Within HSE06 hybrid DFT, Ba2SiS4 (Pnma) is found to have a theoretical minimum direct energy gap of 4.09 eV and a theoretical fundamental gap including spin–orbit effects of 4.08 eV.
Zr2NiGe2 (C2/m) was studied in r2SCAN meta-GGA, where its shear modulus G equals 83 GPa and its elastic modulus (E) equals 210 GPa.
Within HSE06 hybrid DFT, SrNb₂O₄ (#57) is found to have a theoretical minimum direct energy gap of 2.29 eV and a theoretical fundamental gap including spin–orbit effects of 1.94 eV.
Within r²SCAN+rVV10, Hf₄AlP (#97) is found to have a bulk modulus K of 141 GPa.
Experimentally, BiTaO4 (P-1) has a band gap of 3.06 eV (powder, UV-vis diffuse reflectance). orthorhombic bismuth orthotantalate was studied in evGW0 from r²SCAN, where its minimum direct band gap (evGW0) equals 4.81 eV.
Y₃Ni₄Ga₄ (#71) was studied in r2SCAN meta-GGA (remark: the magnetic order is undecided), where its net magnetization equals 0.04 μB/atom.
a (201)-oriented BTON surface (#123) was studied in band alignment in G0W0 (on r²SCAN's bands), where its G0W0 ionization potential equals 4.74 eV and its electron affinity from one-shot GW equals 3.19 eV.
Within HSE06 hybrid DFT, KCuO (#139) is found to have a net magnetization of 0.00 μB/atom.